DFT results

crystal, space group, case, functional, remark, result, expt.
Zn4SnSiO8, I-4, -, DFT (PBEsol), -, volume per atom 12 Å^3/atom, -
Zr2Si, "I4/mcm, no. 140", -, DFT (PBEsol), -, volume per atom 19 Å^3/atom, volume 19.29 Å³/atom (diffraction)
alpha-SnO, P4/nmm, "-2.25% biaxial strain in the (001) plane, other dimensions held", DFT-LDA, without LO-TO splitting, highest-frequency Γ mode without LO–TO splitting 513 cm⁻¹, -
CsRbZrF6, "P-3m1, no. 164", under uniaxial strain of +1.5% in the [1-100] direction, DFT (PBEsol), -, volume per atom 18 Å^3/atom, -
OsTeSe, "Pmn2_1, no. 31", -, DFT (PBEsol), -, conduction-band effective mass 0.37 m_0, -
HfVO4, P-4m2, -, DFT (PBEsol), -, largest local magnetic moment (spin contribution) 1.038 μB, -
CrNbS4, P-6m2, -, DFT-LDA, doubtful, density of states within about 0.2 eV of the Fermi energy 0.492 states/eV per atom, -
TiTaAgCu2, "I4mm, no. 107", -, LAK, -, enthalpy of formation 0.2 eV/atom, -
hexagonal Fe3Sn, -, "+1% biaxial strain parallel to (0001), zero out-of-plane strain", PET-OMat-S (machine-learned potential), -, E_strain 2.295 meV per atom; average of the two in-plane principal stresses (tension taken as positive) 2.470 GPa, -
W2SSe3, -, "two-dimensional crystal, uniaxially strained in-plane by +3%, normal to a shortest lattice vector", DFT (PBE), doubtful, conduction band minimum below the vacuum level 3.7 eV, -
Hg2SSe, "P3m1, no. 156", "(0001) biaxial strain, ε = +1.2%", r2SCAN meta-GGA, -, E_strain 1.993 meV per atom; average of the two in-plane principal stresses (tension taken as positive) 0.999 GPa, -
RuNiSi4, "R-3m, no. 166", -, MACE-MPA-0 (machine-learned potential), without LO-TO splitting, highest-frequency Γ mode without LO–TO splitting 343 cm⁻¹, -
CoNi2Pd, "P2/m, no. 10", -, DFT (PBEsol), -, net magnetization 0.9 Bohr magnetons per atom, -
rock salt PbS, -, -, r2SCAN meta-GGA, -, computed bandgap 0.7 eV, "band gap 0.42 eV (NaCl type, 300 K, direct)"
MnFeCoSn, "F-43m, no. 216", under uniaxial strain of -2.25% in the [110] direction, PET-OMat-S (machine-learned potential), -, volume per atom 13 Å^3/atom, -
MgMnSe2, "P-4m2, no. 115", -, HSE06 hybrid DFT, -, largest local magnetic moment (spin contribution) 4.362 μB, -
WSSe, P-6m2, -, rev-vdW-DF2, -, computed bandgap 0.8 eV, "WSSe (P3m1): optical gap 1.89 eV (film, 1 layer, 4 K, reflectance contrast and photoluminescence)"
GdCo4B4, "P4_2/nmc, no. 137", under uniaxial strain of +1.2% in the [110] direction, DFT (PBE), -, density of states within about 0.4 eV of the Fermi energy 0.629 states/eV per atom; spin polarization P close to the Fermi level -0.65 %; largest local magnetic moment (spin contribution) 6.764 μB; E_strain 1.546 meV per atom; uniaxial normal stress (compression negative) 4.146 GPa, -
InGa5P3Sb3, "Cm, no. 8", -, DFT-LDA, -, enthalpy of formation -0.2 eV/atom, -
W3MoSi8, "C2/m, no. 12", -, PET-OMat-S (machine-learned potential), -, frequency of the lowest Γ-point optical mode (negative values denote imaginary frequencies) 136.9 cm⁻¹, -
beta-SbO2, C2/c, +1.6% uniaxial strain along [001], PBEsol+D3(BJ), doubtful, directionally averaged hole effective mass (harmonic mean) 2.478 m_0, -
PtNiGeSi, "Pmn2_1, no. 31", -, DFT (PBE), -, volume per atom 15 Å^3/atom, -
Ca3ZnO4, "Pm-3m, no. 221", -, DFT-LDA, -, directionally averaged hole effective mass (harmonic mean) 0.629 m_0, -
Ga4Al3PAs6, "R3m, no. 160", at a pressure of 3 GPa, PBE+D4, -, volume per atom 22 Å^3/atom, -
ZrSiO4, "R-3m, no. 166", -, DFT (PBEsol), without LO-TO splitting, highest-frequency Γ mode without LO–TO splitting 622 cm⁻¹, "ZrSiO4 (zircon, tetragonal, I41/amd): highest zone-centre phonon 1008 cm⁻¹ (Raman spectroscopy)"
Sr2ZrTiO6, P4mm, -, r2SCAN meta-GGA, doubtful: it includes the strain energy of another functional's geometry, energy relative to the P4/mmm phase 6.24 meV per atom, -
hexagonal WO3, P6/mmm, -, DFT (PBEsol), -, lattice parameter a 7.403 Å; cell parameter along the c axis 3.808 Å; ρ 6.390 g/cc; mean nearest-neighbor separation 1.905 Å; shortest interatomic distance involving W 1.904 Å, "a = 7.298, c = 3.899 Å (diffraction); WO3 (P21/c): density 7.16 g/cm³ (specific gravity)"
TaCrSiC, P-3m1, at 15 GPa, r2SCAN meta-GGA, -, lattice parameter a 2.989 Å; cell parameter along the c axis 11.85 Å; ρ 9.889 g/cc; mean nearest-neighbor separation 2.152 Å; mean distance between the silicon site and the 12 closest atoms 2.754 Å, -
rock salt BaSe, -, -, r2SCAN meta-GGA, -, volume per atom 37 Å^3/atom, volume 35.94 Å³/atom (diffraction)
Pb4S3Se, I4/mmm, -, DFT (PBEsol), -, ρ 7.913 g/cc; mean nearest-neighbor separation 2.956 Å; lattice parameter a 5.950 Å; cell parameter along the c axis 23.80 Å, -
MgZnO2, "Cm, no. 8", -, HSE06@PBE, -, computed bandgap 3.6 eV, Mg0.5Zn0.5O (alloy): band gap 4.5 eV (film)
cubic Laves phase CaAl2, -, -, DFT (PBE), -, density of states within about 0.2 eV of the Fermi energy 0.456 states/eV per atom, -